First-principles data

ZnTm6Sb2 (P-62m) by r2SCAN meta-GGA (remark: 4f moments left out) -> largest local moment 0.38 μ_B, saturation magnetization 0.26 T, modulus of the electron spin polarization P(E_F) 33 %, energy gain of the FM state over the most stable alternative spin configuration 9 meV per magnetic atom
HfCaO3 (R3c), Cl_i by r2SCAN, against HSE06's band edges -> donor depth below E_c 4.21 eV, defect acceptor level above the valence band edge 2.18 eV, ionization energy of the deepest defect level, measured from the nearer band edge 2.18 eV
ScLu4Gd3H8O8 (P1) by HSE06 hybrid DFT -> calculated minimum direct band gap 4.76 eV, calculated band gap with SOC 4.56 eV
Sr2Nb2O7 (Cmcm), no spin by r2SCAN meta-GGA -> atomic volume 14.0 Å³ per atom [measured: Sr2Nb2O7 (Cmc21): volume 13.58 Å³/atom (diffraction)]
Ba2ZnTeF4 (Pm), element: F by r2SCAN meta-GGA -> mean initial-state estimate of the F 1s binding energy, less its reference crystal's 3.60 eV
Y3O4HSe (R-3m), (0001) surface by r2SCAN+rVV10 -> ionization potential (semilocal DFT) 2.39 eV, CBM depth below vacuum (semi-local functional) -0.14 eV
Sr3Ge2Sb4 (P21/c), Va_Sr^0, Sr-rich chemical potentials by r2SCAN meta-GGA -> E_form 3.97 eV
MoMgS4 (P-42m) by HSE06 hybrid DFT -> calculated minimum direct band gap 1.77 eV
Ti7Cr2In2N8 (P-3m1) by r2SCAN meta-GGA -> magnetization M 0.00 μ_B/atom
CuBaP (P63/mmc), (11-24) surface by r2SCAN+rVV10 -> surface energy per unit area 0.85 J m-2
Ga2Th2NaGe2N2 (R-3m) by r2SCAN+rVV10 -> atomic volume 20.4 Å³ per atom
Ta2Zn2Sr4O11 (Cm) by HSE06 hybrid DFT -> calculated minimum direct band gap 4.33 eV
Pt2Ge (P63/mmc), (10-12) surface by r2SCAN meta-GGA (remark: perhaps lowered by a distortion) -> surface energy per unit area 1.22 J m-2
GaAu2Ge3As (Pmma) by r2SCAN meta-GGA -> atomic volume 21.6 Å³ per atom
SnPbTa6Zr3C7 (P-3m1) by r2SCAN meta-GGA -> atomic volume 14.2 Å³ per atom
NiFeSi4 (P4/mmm) by r2SCAN meta-GGA -> heat of formation -0.18 eV atom⁻¹
Nb3TaO6 (R-3) by r2SCAN meta-GGA -> shear modulus 74 GPa, tensile modulus 193 GPa
BeCo2Si (Fm-3m) by r2SCAN meta-GGA -> magnetization M 0.00 μ_B/atom
YLaTeO6 (P212121) by HSE06 hybrid DFT -> calculated band gap 5.21 eV
BiKTeS (P21/c) by HSE06 hybrid DFT -> calculated minimum direct band gap 1.93 eV, calculated band gap with SOC 1.12 eV
Hf2RbN3 (P-3m1) by DFT (PBEsol) -> mass per unit volume 9.47 g/cm3, E_hull (compound itself excluded from the hull) -64 meV per atom
Bi2Si3O9 (P63/m) by r2SCAN meta-GGA -> shear modulus 46 GPa, tensile modulus 109 GPa
Sn5Co8Mn3Ba (P4/mmm) by r2SCAN meta-GGA -> mass per unit volume 8.24 g/cm3, E_hull (compound itself excluded from the hull) 117 meV per atom, cohesive energy of the solid 3.97 eV atom⁻¹, density of states at the Fermi level 0.52 per eV per atom
Sn3Ni5Li (P3m1), (0001) surface by r2SCAN meta-GGA (remark: on the Ni side of (0001), C next to Ni, O to Ni and Sn) -> CO2 dissociation barrier relative to the adsorbed molecule at the r2SCAN level 1.41 eV, energy barrier for dissociating gaseous CO2 on the surface (r²SCAN) 1.32 eV, adsorption energy ΔE_ads of CO2 dissociated into neighboring fragments, calculated with r2SCAN 0.56 eV, r2SCAN saddle-point energy for CO2 dissociation 1.32 eV